We ran DFT (PBE) on CrNbN2 in #187 and found that its density of states within about 0.2 eV of the Fermi level is 0.641 states/eV per atom, its mean Fermi velocity is 2.365 10⁵ m/s, its spin polarisation near the Fermi level is 40.94 % and its largest spin moment on one atom is 0.552 μB. We ran PET-OMat-S (machine-learned potential) on IrCoSi2 in P21 and found that its shear modulus (Hill average) is 79.90 GPa and its Young's modulus (Hill average) is 215.2 GPa. We ran EAM (force field) on δ-Pd2Al3 in #164 and found that its volume is 17.7 Å³/atom. We ran PET-OMAD-S+D3(BJ) (machine-learned potential) on Ga7P4As2Sb in R3m (-1.5% uniaxial strain along [0001]) and found that its volume is 21.1 Å³/atom. Measurements on unstrained WS2 (3R, R3m) find an optical gap of 2.07 eV. When 3R-WS2 in R3m (+2% biaxial strain in the (10-10) plane) is calculated with optB88-vdW, the theoretical band gap is 1.09 eV. We ran r2SCAN meta-GGA on In2GaAlP4 in P3m1 (remark: doubtful: it includes the strain energy of another functional's geometry) and found that its formation energy is -0.45 eV/atom. Experimentally, In0.5Ga0.5N (alloy, wurtzite, P63mc) has a band gap of 1.75 eV (film, 295 K, optical absorption). We ran DFT (PBEsol) on InGaN2 in #8 (uniaxial [010] strain of -1.5%, laterally clamped) and found that its theoretical smallest direct gap is 0.278 eV. When ScGaGeSiO7 in #1 ((001) plane strained biaxially by -3%) is calculated with HSE06 hybrid DFT, the theoretical band gap is 5.95 eV. We ran DFT (PBEsol) on EuPb3 in #123 (sheared by +1.8% between the [110] and [001] axes) and found that its net magnetic moment is 0.00 μB/atom. When CuAsPCl in #156 is calculated with PBE+D3(BJ), the elastic constant C33 is 57.52 GPa, the elastic constant C44 is 13.59 GPa and the Poisson's ratio (Hill average) is 0.334. When KSc2AgTe4 in #10 is calculated with PET-MAD-S 1.6 (machine-learned potential), the volume is 29.8 Å³/atom. We ran PET-OMat-S (machine-learned potential) on GaAl5P5As in #8 and found that its formation energy is -0.57 eV/atom. We ran DFT-LDA on Si7C3Ge4 in #44 and found that its density of states within about 0.4 eV of the Fermi level is 0.104 states/eV per atom. We ran r2SCAN meta-GGA on Hf2TaTiO8 in #115 and found that its largest spin moment on one atom is 0.593 μB. When a two-dimensional (2D) nanosheet of zirconium molybdate (uniaxial ΔL/L0 = +3.2% along the in-plane direction orthogonal to a shortest lattice vector) is calculated with MACE-MPA-0 (machine-learned potential), the energy relative to the unstrained cell is 4.505 meV/atom and the uniaxial stress, positive in tension is 1.647 N/m. As measured, YTaO4 (phase not stated) at ambient pressure has an optical gap of 5.2 eV (luminescence excitation spectrum). When yttrium tantalate in #115 (at a pressure of 7.5 GPa) is calculated with DFT-LDA, the theoretical band gap is 2.16 eV. We ran PET-OMat-S (machine-learned potential) on Ti2NBr in #187 and found that its lowest optical phonon at the zone centre (negative if imaginary) is 173.5 cm⁻¹. When YSc2InN4 in #119 (uniaxial [110] strain of -0.8%) is calculated with PET-OMat-S (machine-learned potential), the energy relative to the unstrained cell is 0.710 meV/atom and the uniaxial stress, positive in tension is -2.255 GPa. When Ti2SiGe in #12 ((001)-plane biaxial strain: -3.6%, cell clamped out of plane) is calculated with r2SCAN+rVV10, the theoretical band gap is 0.00 eV. Experiment gives Ir (Fm-3m) a shear modulus of 210 GPa (fcc, 293 K), a Young's modulus of 517 GPa (polycrystal, annealed), a C11 of 600 GPa (fcc, single crystal, 298 K) and a C12 of 242 GPa (fcc, 298 K). We ran DFT (PBE) on iridium and found that its density of states within about 0.2 eV of the Fermi level is 0.950 states/eV per atom, its mean Fermi velocity is 7.653 10⁵ m/s, its shear modulus (Hill average) is 221.2 GPa, its Young's modulus (Hill average) is 547.9 GPa, its elastic constant C11 is 585.5 GPa and its elastic constant C12 is 230.7 GPa. When ZrSSe in #156 is calculated with PBE+D3(BJ), the shear modulus (Hill average) is 26.71 GPa, the Young's modulus (Hill average) is 64.82 GPa, the elastic constant C11 is 123.3 GPa, the elastic constant C12 is 25.17 GPa and the elastic constant C13 is 9.30 GPa. When CuIn4 in #12 (at a pressure of 1.5 GPa) is calculated with DFT (PBEsol), the density of states within about 0.2 eV of the Fermi level is 0.431 states/eV per atom. We ran DFT (PBE) on K2ClBr in #123 (at a pressure of 4.5 GPa) (remark: without LO-TO splitting) and found that its highest zone-center phonon frequency is 192 cm-1. When Sr2TiNbSe6 in #164 is calculated with DFT (PBE), the lowest optical phonon at the zone centre (negative if imaginary) is -82.16 cm⁻¹. When ZrNbTi2Si4 in Pmmm (at 2.5 GPa) is calculated with DFT (PBEsol), the volume is 15.1 Å³/atom. We ran DFT (PBEsol) on CdSiN2 in #8 and found that its mean distance from the Cd site to its 4 nearest neighbours is 2.182 Å. When wurtzite MgO in P63mc is calculated with DFT (PBEsol), the hole mass (harmonic mean over directions) is 0.972 m_e. When Mo2S2SeTe in #156 (uniaxial [0001] strain of +1%) is calculated with PBE+D2, the volume is 20.6 Å³/atom. Experimentally, InP (F-43m) has a volume of 25.27 Å³/atom (diffraction). When wurtzite InP in P63mc is calculated with PW91, the volume is 26.5 Å³/atom. When a two-dimensional (2D) nanosheet of gallium telluride is calculated with PBE0@PBE, the ionization energy is 6.02 eV. We ran optB86b-vdW on HfZrCN in P2/m and found that its volume is 12.2 Å³/atom. As measured, ZnS (P63mc) has a band gap of 3.85 eV (4H). When 4H-zinc sulfide in #186 is calculated with DFT (PBE), the theoretical band gap is 2.05 eV.